At the PBE level, Ba2 O6 Sc1 Ta1 (Pmm2) (uniaxially strained by -3% along [100]) (remark: doubtful) shows an electron effective mass of 0.90 m_0. At the MACE-MPA-0 (machine-learned potential) level, Ba1 Bi2 Pd2 (P4/mmm) (remark: doubtful: it relaxed to a cell whose proportions differ from the given one's by over 8%) shows a wavenumber of the lowest-lying optical phonon at the Brillouin zone centre (negative if imaginary) of 50.75 1/cm. According to PBEsol, VNbO4 (Cmmm) (spins alternating (001) planes) has a magnetic moment per atom of 0.00 μB/atom. According to LAK, Hf1 Si4 Ti2 Zr1 (Pmmm) (remark: doubtful: it includes the strain energy of another functional's geometry) has a formation enthalpy of -0.37 eV atom⁻¹. According to PBEsol, Ag1 Cr1 S2 (R3m) (uniaxially strained by -0.75% along [1-100]) has a maximum local spin moment of 2.826 Bohr magnetons, an E_strained − E_unstrained of 0.316 meV/atom and an axial stress under uniaxial loading (tensile positive) of -0.691 GPa. Measurements on unstrained Ag1 Cr1 S2 (R3m) find an ordered moment of 2.66 μB (for Cr, 1.5 K, neutron powder diffraction). At the PBEsol level, Al4 In2 N1 Sb5 (P3m1) (under 6 GPa pressure) shows a V/N of 25.0 Å³ per atom. According to PBE, B4 Nb1 Ti3 (Pm) (-2.4% equibiaxial strain in (010)) has a largest Nb–ligand distance in the first coordination shell of 2.491 Å and a strain component in the direction normal to (010) of 0.941 %. At the MACE-MPA-0 (machine-learned potential) level, Cu2O (Pn-3m) (+2.4% biaxial strain in the (110) plane, other dimensions held) shows a wavenumber of the lowest-lying optical phonon at the Brillouin zone centre (negative if imaginary) of 57.96 1/cm. At the PBEsol level, In1 Te3 (R3m) shows a formation enthalpy of -0.02 eV atom⁻¹. At the r2SCAN level, Ba3PbHf2O9 (P4/mmm) shows a C13 of 82.06 GPa, a C33 of 295.5 GPa and a C44 of 86.36 GPa. At the PBEsol0 level, O1 Sn1 (Pmn21) shows a calculated bandgap energy of 2.65 eV. Experiment gives O1 Sn1 (P4/nmm) a band gap of 0.7 eV. According to LDA, NaFeSn2O6 (C2/c) (spins ferromagnetic) (remark: doubtful: it includes the strain energy of another functional's geometry) has a formation enthalpy of -1.69 eV atom⁻¹. At the GFN1-xTB (tight binding) level, Ge7 Si9 (Pm) (-2.4% equibiaxial strain in (010)) shows a calculated bandgap energy of 0.00 eV. At the LDA level, Ca1 O6 Sr1 Ti2 (Imm2) shows a formation enthalpy of -3.56 eV atom⁻¹. According to PBE, Bi (P4/nmm) (under 1.5 GPa pressure) has a V/N of 34.0 Å³ per atom. When Bi (R-3m) at ambient pressure is measured, the volume is 35.39 Å³/atom (diffraction). At the LDA level, a 2D sheet of Cd1 I2 (biaxially strained in plane by +2%) shows an electron effective mass of 0.43 m_0.